Calculated properties

Compound  Space group  Functional  Formation enthalpy [eV per atom]  experimental value
Ho3AlC3  Pmma  r2SCAN meta-GGA  -0.55  -
hexagonal perovskite Ta$_{4}$Ba$_{5}$O$_{15}$  -  r²SCANh  -3.33  -
Zn$_{2}$BaO$_{3}$  Immm  r2SCAN meta-GGA  -2.03  -
vacancy-ordered double perovskite SnCs$_{2}$Cl$_{6}$  Fm$\bar{3}$m  r²SCAN+rVV10  -1.88  -
TiMoRe2  Fm-3m  r2SCAN meta-GGA  -0.34  -
LiCaCrF6  P-31c  HSE06 hybrid DFT  -3.44  -
Ga$_{3}$Cu$_{3}$SiSe$_{8}$  P$\bar{4}$  r2SCAN meta-GGA  -0.56  -
ye'elimite (Ca4Al6O12(SO4))  I-43m  r2SCAN meta-GGA  -3.08  Ca4Al6O12(SO4) (mainly orthorhombic ye'elimite with minor cubic polymorph, Pcc2): formation enthalpy = -8524 kJ/mol, or -3.272 eV/atom (powder, 298.15 K)
Co$_{6}$Sc$_{12}$Te  Im$\bar{3}$  r2SCAN meta-GGA  -0.28  -
Mn$_{3}$Mo$_{3}$B$_{4}$  Amm2  r2SCAN meta-GGA  -0.44  -
cubic spinel V$_{2}$CdO$_{4}$  -  r2SCAN meta-GGA  -2.26  -
V$_{5}$Ge$_{2}$B  I4/mcm  r2SCAN meta-GGA  -0.50  -
Nb$_{3}$Sr$_{2}$Li$_{2}$O$_{10}$  I4/mmm  r2SCAN meta-GGA  -2.99  -
Al$_{7}$Co$_{2}$Fe$_{2}$  C2/m  r2SCAN meta-GGA  -0.30  -
CrBrCl2  C2/m  r²SCAN+rVV10  -1.42  -
Si$_{2}$C$_{6}$H$_{18}$S  C2/c  r2SCAN meta-GGA  -0.27  -
CrNiO$_{4}$  P2/c  HSE06 hybrid DFT  -1.24  -
BeNa$_{3}$H$_{5}$  I4/mcm  r²SCAN+rVV10  -0.32  -
Cs$_{2}$PBr$_{5}$  I4mm  r2SCAN meta-GGA  -1.22  -
C$_{2}$H$_{4}$O$_{2}$SeS  Pc  r²SCAN+D4  -0.32  -
Fe$_{3}$ZrGe$_{2}$  P6$_{3}$/mmc  r2SCAN meta-GGA  -0.31  -
Sc$_{2}$La$_{2}$RaO$_{7}$  P4$_{2}$/mnm  HSE06 hybrid DFT  -3.49  -
Ag$_{3}$AsS$_{3}$  R3c  HSE06 hybrid DFT  -0.18  formation enthalpy = -121.4 kJ/mol (powder, 298 K, EMF with solid electrolyte)
ZrAsTe  Immm  r²SCAN+rVV10  -1.04  -